Calculated properties

beta-GaSe (0001) surface in P6$_3$/mmc, No. 194
functional: r2SCAN+rVV10
E$_{vac}$ − E$_{CBM}$ (semilocal DFT): 3.86 eV
IE (semilocal DFT): 5.13 eV
observed: GaSe (P-6m2): ionisation energy = 5.4 eV (ultraviolet photoemission in ultrahigh vacuum); GaSe (phase not stated): electron affinity = 3.35 eV

Ga4TiO8 in C2/m, (20-1) surface
functional: r2SCAN
E$_{vac}$ − E$_{CBM}$ (semilocal DFT): 5.98 eV
IE (semilocal DFT): 8.98 eV

orthorhombic GeLi$_2$O$_3$ (100) surface in Cmc2$_1$, No. 36
functional: r2SCAN+rVV10
E$_{vac}$ − E$_{CBM}$ (semilocal DFT): 2.04 eV
IE (semilocal DFT): 6.50 eV

pyrochlore Sc2Si2O7 in Fd-3m, (110) surface
functional: r2SCAN+rVV10
E$_{vac}$ − E$_{CBM}$ (semilocal DFT): 2.51 eV
IE (semilocal DFT): 6.85 eV

CaPtO3 in Cmcm, (130) surface
functional: r2SCAN+rVV10
E$_{vac}$ − E$_{CBM}$ (semilocal DFT): 2.69 eV
IE (semilocal DFT): 4.37 eV

LiAlTe2 in I-42d, (101) surface
functional: r2SCAN
E$_{vac}$ − E$_{CBM}$ (semilocal DFT): 2.85 eV
IE (semilocal DFT): 5.63 eV

wurtzite-derived Mg$_2$N$_3$Sb (100) surface in Cmc2$_1$, No. 36
functional: r2SCAN+rVV10
E$_{vac}$ − E$_{CBM}$ (semilocal DFT): 2.89 eV
IE (semilocal DFT): 5.01 eV

tetragonal Ca$_3$O$_4$Zn (110) surface in P4/mmm, No. 123
functional: r2SCAN+rVV10
remark: about 0.4 eV less on a face of like energy; the crystal distorts in a learned potential
E$_{vac}$ − E$_{CBM}$ (semilocal DFT): 1.33 eV
IE (semilocal DFT): 4.34 eV

SbS2 in C2/m, (001) surface
functional: r2SCAN+rVV10
E$_{vac}$ − E$_{CBM}$ (semilocal DFT): 3.98 eV
IE (semilocal DFT): 5.19 eV

HoTaO4 in P2/c, (010) surface
functional: r2SCAN+rVV10
remark: 4f levels left out
E$_{vac}$ − E$_{CBM}$ (semilocal DFT): 3.45 eV
IE (semilocal DFT): 8.02 eV

CrVO4-type O$_4$PTl (112) surface
functional: r2SCAN+rVV10
E$_{vac}$ − E$_{CBM}$ (semilocal DFT): 6.95 eV
IE (semilocal DFT): 8.41 eV

zinc-blende ZnS in F-43m, (110) surface
functional: r2SCAN+rVV10
E$_{vac}$ − E$_{CBM}$ (semilocal DFT): 3.62 eV
IE (semilocal DFT): 6.32 eV
observed: electron affinity = 3.8 eV ((110) face, photoemission ionisation energy minus band gap), ionisation energy = 7.5 eV ((110) face, photoemission)

orthorhombic Be$_2$CdTe$_3$ (010) surface in Fdd2, No. 43
functional: r2SCAN+rVV10
E$_{vac}$ − E$_{CBM}$ (semilocal DFT): 3.11 eV
IE (semilocal DFT): 5.41 eV

tetragonal BrClF$_2$Pb$_2$ (110) surface in P4mm, No. 99
functional: r2SCAN+rVV10
remark: a learned potential puts a cut that couldn't be used 0.19 J/m² lower
E$_{vac}$ − E$_{CBM}$ (semilocal DFT): 3.45 eV
IE (semilocal DFT): 6.83 eV

orthorhombic As$_2$GeK$_2$ (010) surface in Ibam, No. 72
functional: r2SCAN+rVV10
E$_{vac}$ − E$_{CBM}$ (semilocal DFT): 1.91 eV
IE (semilocal DFT): 3.00 eV

cubic ordered CdTe$_{0.25}$S$_{0.75}$ (110) surface in P$\bar{4}$3m, No. 215
functional: r2SCAN+rVV10
E$_{vac}$ − E$_{CBM}$ (semilocal DFT): 4.81 eV
IE (semilocal DFT): 5.96 eV